Simulation summary

AgAlS$_2$ (P3m1), +1% biaxial (10$\bar{1}$0) strain at constant perpendicular cell length / r²SCAN / computed smallest direct gap: 2.250 eV [observed: unstrained AgAlS2 (I-42d): band gap = 3.13 eV (single crystal, room-temperature gap)]
Y$_3$AlN$_4$ (R$\bar{3}$m), lattice parameters set to Sc$_3$AlN$_4$ values / HSE / computed smallest direct gap: 1.526 eV
CsLiZnSe$_2$ (I$\bar{4}$m2), lattice parameters set to CsLiZnS$_2$ values / HISS+SOC / computed smallest direct gap: 3.676 eV
In2Al2PAs3 (R3m) / B1WC / computed smallest direct gap: 1.646 eV
CdZn5S3Te3 (P3m1) / HSE / computed smallest direct gap: 0.616 eV
BeZn$_2$CdSe$_4$ (P$\bar{4}$2m), lattice parameters set to BeZn$_2$CdS$_4$ values / HSE / computed smallest direct gap: 3.067 eV
K$_2$GeCl$_6$ (I4/m) / SCAN / computed smallest direct gap: 2.382 eV
ZrRu$_2$Si (Fm$\bar{3}$m), P = 3 GPa / GLLB-SC / computed smallest direct gap: 0.302 eV
Ca$_5$Se$_4$Te (I4/m), under biaxial strain of -2% in the (001) plane / M06 / computed smallest direct gap: 4.142 eV
CdZnS$_2$ (Pmc2$_1$) / MS2 / computed smallest direct gap: 1.870 eV
Ca2AuO2Cl (R-3m) / GGA-PBEsol / computed smallest direct gap: 2.852 eV
In$_5$P$_4$Sb (I$\bar{4}$m2), under biaxial strain of -3% in the (001) plane / LDA (remark: doubtful: the gap is so narrow that the bands may be crossed or inverted) / computed smallest direct gap: 0.130 eV